DFT results

Formula & Symmetry & System & Functional & Volume [Å³ per atom] & measured \\
\hline
AlSrSiP$_3$ & P2$_1$ & - & DFT (r2SCAN) & 23.4 & - \\
chalcopyrite ZnSiP2 & I-42d & -2% uniaxial strain along [110] & vdW-DF2 & 20.3 & - \\
SrGeN$_2$ & I$\bar{4}$2d & - & SevenNet-l3i5 (machine-learned potential) & 14.8 & - \\
GaAs & P42/mnm & - & PET-OMat-S (machine-learned potential) & 25.2 & GaAs (F-43m): volume = 22.59 Å³/atom (diffraction) \\
ordered Hg$_{0.5}$Zn$_{0.5}$Te & I$\bar{4}$2d & at a pressure of 4.5 GPa & DFT-PBEsol & 28.6 & - \\
Sc4C2SbAs & P-6m2 & - & DFT (r2SCAN) & 17.2 & - \\
B3 MgSe & - & ε$_{biax}$ = -1.2% in the (111) plane & MACE-MPA-0 (machine-learned potential) & 26.7 & - \\
ordered Sn$_{0.5}$Si$_{0.5}$O$_2$ & Cmmm & ε$_{biax}$ = +1% in the (010) plane & MACE-MPA-0 (machine-learned potential) & 10.4 & - \\